HSE06@PBE run on beta-N₄Si₃, (0001) biaxial strain, ε = +1% finished: calculated minimum direct energy gap = 6.023 eV; vs measured: unstrained N4Si3 (Fd-3m): band gap 5.05 eV
PBE+D3(BJ) run on zinc blende ClCu (space group No. 216) finished: volume = 19.2 A^3/atom; vs measured: volume 19.90 Å³/atom (diffraction)
PBEsol run on Se₂Si (space group No. 154) finished: volumetric mass density = 4.160 g/cm^3, mean NN distance = 2.305 angstrom, length of lattice vector a = 5.977 angstrom, c-axis lattice parameter = 7.200 angstrom, average Se-site bond length (2 nearest neighbors) = 2.307 angstrom; vs measured: Se2Si (Ibam): density 3.65 g/cm³
GW (G0W0@LDA) run on HfSe₄Sn (space group No. 164) finished: calculated energy gap = 0.63 eV
r2SCAN run on BiITe, freestanding sheet (remark: doubtful) finished: electron affinity = 4.02 eV
r2SCAN run on α-GaLiO₂, uniaxial strain ε = -1.2% along [112̄0] finished: volume = 8.8 A^3/atom; vs measured: unstrained GaLiO2 (Pna21): volume 10.75 Å³/atom (diffraction)
LDA run on HfCrTaN3 (space group P3m1), on the lattice of HfTiTaN3 finished: mean NN distance = 2.145 angstrom, average Cr-site bond length (6 nearest neighbors) = 2.095 angstrom
MACE-MPA-0+D3(BJ) (machine-learned potential) run on Hf₂KLaO₆ (space group No. 121), uniaxial strain ε = +3% along [001] finished: energy difference ΔE with respect to the unstrained lattice = 9.053 meV per atom, σ_uniaxial (tensile > 0) = 6.871 GPa
MACE-MPA-0 (machine-learned potential) run on Ni₃RuSi₈ (space group No. 166) finished: volume = 13.9 A^3/atom
PBE run on CdMg₂O₅Zn₂ (space group No. 160), uniaxial strain ε = -2% along [112̄0] finished: mean transverse normal strain = 0.656 %
PBE run on ordered Sn₀.₁₂₅Ge₀.₆₂₅Si₀.₂₅ (space group No. 160) finished: mean density of states in a window of roughly ±0.2 eV centred on EF = 0.052 states/eV per atom
PBEsol run on HgMoTa₂ (space group No. 225) finished: ΔHf = 0.27 eV atom⁻¹
PBE+U run on CdFe₈O₁₆V₃ (space group No. 25) finished: volume = 11.7 A^3/atom
PBEsol run on FeMn (space group No. 123), (100) biaxial strain, ε = -3% (remark: doubtful) finished: mean density of states in a window of roughly ±0.2 eV centred on EF = 1.449 states/eV per atom, mean magnitude of the group velocity on the Fermi surface = 3.342 10⁵ m/s, energy difference ΔE with respect to the unstrained lattice = 41.27 meV per atom, average in-plane stress (tensile positive) = -22.76 GPa
PBEsol run on ordered Sn₀.₅Si₀.₅O₂ (space group No. 65), (001) biaxial strain, ε = +1% finished: static relative permittivity = 13.1
r2SCAN run on Mn5SbFe2O12 (space group Cm) finished: net spin moment = 0.30 μB/atom
PBE run on NbO₈TaY₂ (space group No. 5), uniaxial strain ε = -1.5% along [010] finished: volume = 12.4 A^3/atom
mBJ run on ordered AlAs₀.₅Sb₀.₅ (space group No. 160) finished: calculated minimum direct energy gap = 1.027 eV
PBE+U run on CoCsF₅Pd (space group No. 74) finished: net spin moment = 0.00 μB/atom
LDA (VWN) run on S₃SeSnZr (space group No. 156) finished: calculated energy gap = 0.39 eV
PBEsol run on HfS₄Sn (space group No. 74) finished: calculated energy gap = 0.17 eV
PBE+D3(BJ) run on 1T'-TaTe₂, uniaxial strain ε = +2% along [100] finished: length of lattice vector a = 14.79 angstrom, b lattice parameter = 3.586 angstrom, c-axis lattice parameter = 9.239 angstrom, volumetric mass density = 9.462 g/cm^3, mean NN distance = 2.742 angstrom, shortest Ta–neighbor distance in the first coordination shell = 2.672 angstrom; vs measured: TaTe2 (C2/m): a = 14.76, b = 3.63, c = 9.32 Å (X-ray diffraction at room temperature, on the paper's own axes); unstrained TaTe2 (C2/m): density 9.4 g/cm³
PBEsol run on NiO₄Y₂ (space group No. 139) finished: net spin moment = 0.10 μB/atom
PBEsol run on Hg₂Sr (space group No. 191) (remark: doubtful) finished: mean magnitude of the group velocity on the Fermi surface = 5.317 10⁵ m/s